WNi2 (Immm, No. 71) was studied in HISS (remark: without LO-TO splitting), where its highest phonon wavenumber at q = 0 (without LO–TO splitting) equals 285 cm^-1. Within GGA-PBEsol, Ti3Co2PtGe3 (R32, No. 155) is found to have a formation energy of -0.67 eV per atom. Y2PtIn (P4/mmm, No. 123) was studied in GGA-PBEsol, where its formation energy equals -0.86 eV per atom. Sn5GeSi3C (Cm) (-3% biaxial strain in the (001) plane) was studied in r²SCAN, where its lattice constant a equals 20.83 angstrom, its b-axis lattice constant equals 4.000 angstrom, its lattice parameter c equals 5.972 angstrom, its volumetric mass density equals 5.276 g/cm^3, its average nearest-neighbor distance equals 2.369 angstrom and its shortest Si nearest-neighbour distance equals 2.357 angstrom. VCuPd2 (F222, No. 22) was studied in optB86b-vdW, where its electronic density of states near the Fermi level (within about 0.4 eV) equals 0.899 states/eV per atom, its degree of spin polarisation around E_F equals 49.46 % and its largest on-site spin moment equals 1.087 μB. Within SevenNet-0 (machine-learned potential), VB2 (R-3m, No. 166) (under uniaxial strain of -0.8% in the [0001] direction) is found to have a strain-induced change in total energy of 0.561 meV atom⁻¹ and a uniaxial stress (tension positive) of -2.663 GPa. Within GGA-PBEsol, ordered In0.25Al0.75P0.75Sb0.25 (Amm2, No. 38) (in the unit cell of GaAl3P3Sb) (remark: without LO-TO splitting) is found to have a highest phonon wavenumber at q = 0 (without LO–TO splitting) of 426 cm^-1. TeO3 (R-3c, No. 167) (under uniaxial strain of +2% in the [0001] direction) was studied in r²SCAN, where its cell volume per atom equals 11.6 Å3/atom. When unstrained TeO3 (R-3c) is measured, the volume is 11.27 Å³/atom (diffraction). Ta2NbV3Mn6 (Cmmm, No. 65) ((010) biaxial strain, ε_∥ = +3%, ε_⊥ = 0) was studied in GGA-PBEsol, where its electronic density of states near the Fermi level (within about 0.4 eV) equals 0.565 states/eV per atom, its strain-induced change in total energy equals 38.07 meV atom⁻¹ and its avg. in-plane stress (+ = tension) equals 14.91 GPa. Rb3ReO4 (I-42m, No. 121) (in the unit cell of Cs3ReO4) was studied in GGA-PBEsol, where its low-frequency dielectric constant equals 15.4. Within PET-OMat-S (machine-learned potential), Hf3Ru2Cu (P4/mmm) is found to have a cell volume per atom of 17.0 Å3/atom. Within MACE-MPA-0 (machine-learned potential), WIr2Cu (I4/mmm, No. 139) is found to have a formation energy of -0.16 eV per atom.